According to PBEsol, orthorhombic CaLaIrCo (Amm2, No. 38) has a magnetization M of 0.16 μ_B/atom.

According to PET-OMat-S (machine-learned potential), rhombohedral Hg₄ZnTe₅ (R-3m, No. 166) has a minimum optical phonon frequency ω_min at the Γ point (imaginary modes negative) of -59.22 1/cm.

Experimentally, C8H7BrO2Ru (P-1) at ambient pressure has a volume of 12.71 Å³/atom (298 K, diffraction). At the PET-MAD-S 1.6+D3(BJ) (machine-learned potential) level, triclinic C₈H₇BrO₂Ru (P-1, No. 2) (P = 6 GPa) shows an atomic volume of 9.1 Å³/atom.

At the PET-OMat-S (machine-learned potential) level, Ba2Zn7Sn (P-4m2) shows an atomic volume of 23.6 Å³/atom.

At the M06-SX level, trigonal In₂Al₆Sb₅As₃ (P3m1, No. 156) shows a calculated bandgap energy of 0.47 eV.

At the PBEsol level, tetragonal GdAgOSe (P4/nmm, No. 129) (using the LaAgOSe cell parameters) shows an average nearest-neighbor distance of 2.538 Å and an average Gd-site bond length (4 nearest neighbors) of 2.309 Å.

According to r2SCAN, Ta₇Co₆ μ phase (uniaxially strained by +3% along [0001]) has an atomic volume of 14.3 Å³/atom.

At the PBEsol level, rhombohedral Mg₂LaBiO₆ (R3, No. 146) shows a hole effective mass (harmonic mean over directions) of 2.336 m0, a G_VRH of 59.21 GPa, a VRH-averaged elastic modulus E of 150.4 GPa, an elastic constant C11 of 217.0 GPa and an elastic constant C12 of 93.88 GPa.

At the HSEsol level, monoclinic Pt₂NiCu₂Al₅ (Cm, No. 8) shows an electronic DOS in a window of about ±0.2 eV centered on the Fermi energy of 0.222 states/eV per atom.

At the r2SCAN level, tetragonal MnCoGa (I4mm, No. 107) shows an electronic DOS in a window of about ±0.2 eV centered on the Fermi energy of 0.177 states/eV per atom, an average band velocity magnitude at EF of 9.341 10⁵ m/s, a spin polarisation near the Fermi level of 91.12 %, a largest single-site spin moment (m_max) of 3.624 μ_B and an element-resolved orbital moment for the most magnetic element of 0.015 μ_B.

At the SevenNet-l3i5 (machine-learned potential) level, Ca4SiGe3 (Cm) shows an atomic volume of 24.8 Å³/atom.

According to DD-PBE0, hexagonal CsYbS₂ (P6₃/mmc, No. 194) (remark: 4f levels left out) has a calculated bandgap energy of 3.44 eV.

According to SCAN, tetragonal CaHgGe (P4/nmm, No. 129) has an electronic DOS in a window of about ±0.2 eV centered on the Fermi energy of 0.274 states/eV per atom.

According to r2SCAN, chalcopyrite CdSiAs₂ (under biaxial strain of -0.75% in the (100) plane) has an atomic volume of 23.8 Å³/atom.

At the HSE06+BSE level, trigonal SnPbMg₂Se₂Te₂ (P3m1, No. 156) shows a median optical transition energy E_med of 3.680 eV.

According to PET-OMAD-S (machine-learned potential), rhombohedral Rb₃K₂LiSb₂ (R-3m, No. 166) (remark: without LO-TO splitting) has a highest-frequency Γ mode without LO–TO splitting of 444 1/cm.

According to r2SCAN, HfTi3P2 (I4mm) has an atomic volume of 15.4 Å³/atom.

At the revTPSS level, tetragonal CrPt₄ (I4/m, No. 87) (remark: not the ground state; doubtful: it includes the strain energy of another functional's geometry) shows an enthalpy of formation of -0.12 eV per atom.

At the HSE06 level, trigonal PbCd₂SeTe₂ (P3m1, No. 156) (P = 1 GPa) shows an atomic volume of 35.7 Å³/atom.

When Cu2MnSnS4 (I-42m) is measured, the saturation moment per atom is 0.5875 μB (in a saturating field, 1.4 K, vibrating-sample magnetometry). According to BEEF-vdW, Cu2MnSnS4 (Aem2) has a magnetization M of 0.59 μ_B/atom.

At the Stillinger-Weber (force field) level, monoclinic Cd₃Hg₂Se₃TeS (Cm, No. 8) shows a B0 of 52 GPa.

According to PBEsol, tetragonal Pb₂Cu₂ZnO₂S₂ (I4/mmm, No. 139) has an electron effective mass of 0.49 m0.

According to PBEsol, orthorhombic Zn₂Ni₁₂CuAg (Cmmm, No. 65) (under biaxial strain of -0.75% in the (001) plane) has an electronic DOS in a window of about ±0.4 eV centered on the Fermi energy of 1.332 states/eV per atom, a spin polarisation near the Fermi level of -42.32 %, a largest single-site spin moment (m_max) of 0.472 μ_B, an energy relative to the unstrained structure of 1.255 meV/atom and a direction-averaged in-plane stress σip (positive for tension) of -2.494 GPa.

At the PET-OMAD-S (machine-learned potential) level, cubic K₂CaPbI₆ (Fm-3m, No. 225) shows an enthalpy of formation of -1.31 eV per atom.